Compound, Symmetry, System, Functional, Remark, Cell volume per atom [Å³ per atom], experimental value
monoclinic SnZn2SeS3, Cm, -, PBE0, -, 23.6, -
orthorhombic Al4CuPdCa2, Amm2, -, r2SCAN+SOC, -, 19.6, -
orthorhombic ordered Mg0.25Cd0.75S0.5Se0.5, Fmm2, -, MACE-MPA-0+D3(BJ) (machine-learned potential), -, 26.3, -
cubic VCo, Pm-3m, -, vdW-DF2, -, 12.8, -
hexagonal GaAlAg3Sr, P6_3/mmc, -, MACE-MPA-0 (machine-learned potential), -, 21.6, -
rhombohedral Ga5N3As2, R3m, at 5 GPa, HISS, -, 14.6, -
tetragonal tricopper germanide (Cu3Ge), I4/mmm, -, WC, -, 12.4, -
hexagonal Pb2Cr, P6_222, -, SevenNet-l3i5 (machine-learned potential), not the ground state, 26.0, -
tetragonal V2ScMgN, P4/mmm, -, GGA-PBEsol, -, 13.9, -
tetragonal RuVSi, I4mm, -, PET-OMat-S (machine-learned potential), -, 12.9, -
L12 Pt3Ni, Pm-3m, -, r2SCAN meta-GGA, -, 14.3, -
cubic lanthanum iron oxide, -, -, SevenNet-l3i5 (machine-learned potential), -, 12.4, "LaFeO3 (Pnma): volume 12.14 Å³/atom (275 K, diffraction)"
hexagonal NbZrSiC, P-6m2, -, r2SCAN-L, -, 15.0, -
tetragonal GaNiSrGe2, I4mm, -, r2SCAN+rVV10, -, 18.8, -
trigonal MoHfVC3, P-3m1, -, r2SCAN+SOC, -, 10.5, -
Fr2Na3BrCl4, Cm, -, r2SCAN meta-GGA, -, 32.1, -
orthorhombic SnFeAg2S4, Fmm2, -, r2SCAN meta-GGA, -, 22.8, SnFeAg2S4 (I-42m): volume 22.57 Å³/atom (diffraction)
tetragonal ZnYSr, I4/mmm, -, BEEF-vdW, -, 32.8, -
tetragonal HfGeSe4, I4_1/a, -, SevenNet-l3i5 (machine-learned potential), -, 23.6, -
monoclinic AuKP2, Cm, -, TM, -, 25.1, -
monoclinic Ga2AlAu3O6, C2/m, -, r2SCAN meta-GGA, -, 11.8, -
hexagonal RuSi2Al6, P-62m, -, r2SCAN meta-GGA, -, 15.8, -
monoclinic HgCu2Cl2Br2, C2, -, r2SCAN meta-GGA, -, 25.9, -
Cu2ZrP2, P-3m1, +4.5% uniaxial strain along [0001], r2SCAN meta-GGA, -, 15.8, -